When AgAlS2 (R-3m) (-2.4% uniaxial strain along [1-100]) is calculated with r2SCAN50, the calculated bandgap is 4.98 eV. Measurements on unstrained AgAlS2 (I-42d) find a band gap of 3.13 eV (single crystal, room-temperature gap).

We ran DD-RSH-CAM on Lu2HfO5 (C2/c) (on the lattice of Lu2TiO5) and found that its calculated bandgap is 7.89 eV.

When Sr2LaNbO6 (I4/m) is calculated with AM05, the calculated bandgap is 3.00 eV.

When Hf3Zn (Pm-3m) is calculated with r2SCAN, the calculated bandgap is 0.00 eV.

When TiSnPtS6 (R3) (at 6 GPa) is calculated with r2SCAN0, the calculated bandgap is 1.57 eV.

When ZnGa2PbN4 (Pmm2) is calculated with PBEsol, the calculated bandgap is 0.00 eV.

We ran PBEsol+D3(BJ) on Li5PS (P4/mmm) and found that its calculated bandgap is 1.37 eV.

We ran r2SCAN+rVV10 on Hg3ZnS3Te (Pm) (remark: doubtful: the gap is so narrow that the bands may be crossed or inverted) and found that its calculated bandgap is 0.04 eV.

We ran PBEsol on VGe3S8 (Immm) (remark: not the ground state; doubtful) and found that its calculated bandgap is 0.00 eV.

When Ba2CaS3 (P-3m1) is calculated with DD-RSH-CAM, the calculated bandgap is 3.63 eV.

When Sr2CdTeO6 (Fm-3m) is calculated with LDA, the calculated bandgap is 1.41 eV. As measured, Sr2CdTeO6 (P21/c) has a band gap of 3.8 eV (powder, diffuse reflectance).

We ran HSE12s on spinel Ni2GeO4 (at 8 GPa) and found that its calculated bandgap is 4.74 eV.

We ran HSE06 on MnInNO (Pmc2_1) (on the lattice of MgInNO) and found that its calculated bandgap is 0.00 eV.

We ran PBEsol+DMFT on LiNbOsSn (F-43m) and found that its calculated bandgap is 0.38 eV.

We ran WC on GaAlS2Se (Cm) and found that its calculated bandgap is 1.77 eV.

When Mg2HgSTe2 (Imm2) is calculated with GW (G0W0 from HSE06), the calculated bandgap is 2.24 eV.

We ran HSE06 on gurimite (Ba3V2O8) and found that its calculated bandgap is 5.49 eV. When it is measured, the band gap is 3.8 eV (powder, diffuse reflectance).

We ran WC on MgZnTiSnO6 (R3) and found that its calculated bandgap is 2.82 eV.

We ran HSE06 on Ga2NSb (Pmc2_1) and found that its calculated bandgap is 0.00 eV.

When Al2Te2ClI (P1) is calculated with evGW0@r2SCAN, the calculated bandgap is 3.43 eV.

We ran HSEsol+SOC on Ti5Ni3 (P4/mmm) and found that its calculated bandgap is 0.00 eV.

We ran r2SCAN on Na2CaSiSe4 (I-42m) and found that its calculated bandgap is 2.59 eV.

We ran HSE06 on Sr2SiF8 (C2/m) (+3% uniaxial strain along [001]) and found that its calculated bandgap is 8.79 eV.

We ran evGW0@r2SCAN on Na2In3Br5 (C2/m) and found that its calculated bandgap is 3.35 eV.